compound, symmetry, system, method, remark, net spin moment [μ_B/atom], observed
B2 CoFe, "Pm-3m, #221", "(110) surface, 7.9 Å thick layer", LDA, -, 2.21, -
B2 CoTi, -, "(110) surface, 16.9 Å thick layer", r2SCAN, doubtful, 0.31, -
CoNiCu, C2/m, -, PBEsol, -, 0.75, -
TaMnSi4, "C2/m, #12", "(100) surface, 11.7 Å thick layer", PBE, -, 0.20, -
FePd, "R-3m, #166", -, PBEsol, -, 1.59, "Fe0.5Pd0.5 (alloy, Fm-3m): saturation moment per atom = 1.586 μB"
NiFe, R-3m, "(10-10) surface, 5.7 Å film", PBEsol, -, 1.77, -
BaMn2As2, "I4/mmm, #139", "(101) surface, 3.7 Å thick layer", PBE, not the ground state, 1.35, -
NiPdPt2Co4O8, "C2/m, #12", -, PBEsol, doubtful, 0.03, -
FeCoNi, -, "(100)-oriented slab, film thickness ca. 12 Å, {0001} surface in the underlying hexagonal setting, Rh substitution at the outermost Co positions", LDA, -, 0.96, -
MnNiP, "Pnma, #62", "(010) surface, 5.2 Å thick layer", PBE, -, 0.92, -
HfTiV2O8, "Pm, #6", -, LDA+U, -, 0.17, -
Co2B, "I4/mcm, #140", "(101) surface, 4.8 Å thick layer", optB88-vdW, -, 0.67, -